Simulation summary

## Cs2Pd3Pb4 (space group R-3m)
r2SCAN meta-GGA results
V/N: 34.8 Å³/atom

## RbBe2F5 (space group R3)
r2SCAN+rVV10 results
V/N: 14.2 Å³/atom
measured: RbBe2F5 (P1): volume = 14.31 Å³/atom (diffraction)

## NdFeNi3B (space group P6/mmm)
r2SCAN meta-GGA results
V/N: 13.0 Å³/atom

## Cr3O5 (space group P-1)
r2SCAN+U results
V/N: 10.0 Å³/atom

## Mn2MoO2(BO3) (space group Pbam)
r2SCAN+U results
V/N: 11.0 Å³/atom

## HgSiO2 (space group Fd-3m)
HSE06 hybrid DFT results
V/N: 13.7 Å³/atom

## Na2Rh3PdB4 (space group C222)
r2SCAN meta-GGA results
V/N: 14.1 Å³/atom

## Rb2MgZnBr6 (space group P4/m)
r2SCAN meta-GGA results
V/N: 29.5 Å³/atom

## Na3AlAs2 (space group Ibam), no spin
DFT (PBE) results
V/N: 24.8 Å³/atom

## BaAc2O4 (space group P6_3/mmc)
r2SCAN meta-GGA results
V/N: 19.4 Å³/atom

## BrCl (space group Cmcm)
r2SCAN+D4 results
V/N: 29.3 Å³/atom

## Ca2CrWO6 (space group C2/m)
r2SCAN meta-GGA results
V/N: 11.3 Å³/atom

## suredaite (PbSnS3)
r2SCAN+rVV10 results
V/N: 23.5 Å³/atom

## Lu2NbO5(OH) (space group Pc)
r2SCAN meta-GGA results
V/N: 11.2 Å³/atom

## Mn2AsSe (space group I4_1/amd)
r2SCAN meta-GGA results
V/N: 19.0 Å³/atom

## YIrPtGa2 (space group P4/nmm), NSP calculation
DFT (PBE) results
V/N: 18.4 Å³/atom

## CaWN2 (space group P6_3/mmc)
r2SCAN meta-GGA results
V/N: 11.2 Å³/atom

## RhTeI (space group P3m1)
r2SCAN+rVV10 results
V/N: 27.8 Å³/atom

## FeVSb2O8 (space group P2)
r2SCAN+U results
V/N: 10.9 Å³/atom

## Si2H4O(OH)Cl (space group P1)
r2SCAN+D4 results
V/N: 14.3 Å³/atom

## SrBe2Ge2O7 (space group Pmn2_1)
r2SCAN meta-GGA results
V/N: 11.4 Å³/atom

## SrNiSi2O6 (space group C2/c)
r2SCAN+U results
V/N: 11.5 Å³/atom

## CsCaAcTe3 (space group Cmcm)
r2SCAN meta-GGA results
V/N: 46.4 Å³/atom

## Ba2As (space group Pnma)
r2SCAN+rVV10 results
V/N: 36.3 Å³/atom
measured: Ba2As (I4/mmm): volume = 38.07 Å³/atom (diffraction)

## Ir2SbAsTe2 (space group P2_1)
r2SCAN meta-GGA results
V/N: 21.2 Å³/atom

## ErSi (space group Cmcm)
DFT (PBE) results
V/N: 21.0 Å³/atom
measured: volume = 20.52 Å³/atom (diffraction)

## CsTl4Br5 (space group C2/m)
r2SCAN+rVV10 results
V/N: 32.5 Å³/atom

## α-PbSnF4
optB86b-vdW results
V/N: 16.2 Å³/atom

## NaB3O5 (space group C222_1)
r2SCAN+rVV10 results
V/N: 9.5 Å³/atom
measured: NaB3O5 (P21/c): volume = 11.12 Å³/atom (diffraction)

## Mo5Si2P (space group I4/mcm)
DFT (PBE) results
V/N: 14.2 Å³/atom

## KNaCd3O4 (space group Cm)
r2SCAN meta-GGA results
V/N: 16.7 Å³/atom

## Heusler TmPd2Sn
DFT (PBE) results
V/N: 19.1 Å³/atom
measured: volume = 19.14 Å³/atom (diffraction)